Computed values

DFT-HSE06 predicts that F8In2Zn3 (C2/m) has a theoretical band-gap energy of 3.45 eV.

DFT-HSE06 gives Cu2In2S5Sn (P1) a theoretical band-gap energy of 1.65 eV.

r2SCAN+U gives B2CrO6Ru (R-3) a theoretical band-gap energy of 0.78 eV.

DFT-HSE06 gives PbYBiZrO6 (Pc) a theoretical band-gap energy of 2.77 eV.

DFT-HSE06 gives Cl6F2GeNb (C2/m) a theoretical band-gap energy of 3.08 eV.

DFT-HSE06 predicts that GeSbScTe4 (P2_1/m) has a theoretical band-gap energy of 0.77 eV.

G0W0 with spin-orbit coupling predicts that Be4Te5Zn (I-4) has a theoretical band-gap energy of 2.96 eV.

r2SCANh predicts that C3Si4 (I2_13) has a theoretical band-gap energy of 2.85 eV.

DFT-r2SCAN gives Pr3HfSb5 (P63/mcm) (remark: 4f levels left out) a theoretical band-gap energy of 0.00 eV.

DFT-HSE06 gives Mg6O8Pd (Fm-3m) a theoretical band-gap energy of 4.10 eV.

r2SCAN+rVV10 gives AsNaS2 (Cc) a theoretical band-gap energy of 1.71 eV. Experimentally, AsNaS2 (P21/c) has a band gap of 2.23 eV.

DFT-r2SCAN predicts that TiOs3B8 (P63/mmc) has a theoretical band-gap energy of 0.00 eV.

DFT-r2SCAN gives MgMo6O12 (R-3) a theoretical band-gap energy of 1.07 eV.

DD-RSH-CAM with spin-orbit coupling predicts that ClGaS (P2_13) has a theoretical band-gap energy of 5.57 eV.

DFT-HSE06 predicts that Al4S5Se (C2) has a theoretical band-gap energy of 3.10 eV.

DFT-r2SCAN predicts that Mo3N4Ta3 (Amm2) has a theoretical band-gap energy of 0.00 eV.

an optimally tuned hybrid with spin-orbit coupling gives AsGaGe2Si2 (P3m1) a theoretical band-gap energy of 1.24 eV.

DFT-HSE06 gives Ba2O8Pt3 (R-3m) a theoretical band-gap energy of 2.04 eV.

DFT-PBEsol predicts that BaHf6N9Sr2 (P-31m) has a theoretical band-gap energy of 0.00 eV.

DFT-HSE06 predicts that Hg2O4W (P2_1/c) has a theoretical band-gap energy of 3.59 eV.

DFT-HSE06 predicts that AgGaO4Zn2 (I-42m) has a theoretical band-gap energy of 1.63 eV.

DFT-r2SCAN predicts that Al2Ga2Y (I4/mmm) has a theoretical band-gap energy of 0.00 eV.

DFT-HSE06 predicts that AgAs2CaH2InSr (Pmna) has a theoretical band-gap energy of 1.58 eV.

DFT-HSE06 gives Ag2PdPtS4 (P2/m) a theoretical band-gap energy of 0.61 eV.

HSE06+D3 predicts that Bi2Se4Sn (R-3m) has a theoretical band-gap energy of 0.52 eV.

G0W0 with spin-orbit coupling predicts that Cl20FGeNb9O9 (P1) has a theoretical band-gap energy of 1.89 eV.

r2SCAN+U predicts that HfNiO3 (R-3) has a theoretical band-gap energy of 4.11 eV.

r2SCAN+rVV10 predicts that As2Nb3Te2 (R3m) has a theoretical band-gap energy of 0.00 eV.

DFT-HSE06 predicts that K2AuAl3Te6 (Ibam) has a theoretical band-gap energy of 1.57 eV.

DFT-HSE06 predicts that BeCu2Se4Si (Pmn2_1) has a theoretical band-gap energy of 1.86 eV.

DFT-HSE06 gives Cd5Cs2Se8Sn (C2/c) a theoretical band-gap energy of 1.90 eV.

DFT-HSE06 gives Ho3O7Os (C222_1) (remark: 4f levels left out) a theoretical band-gap energy of 2.28 eV.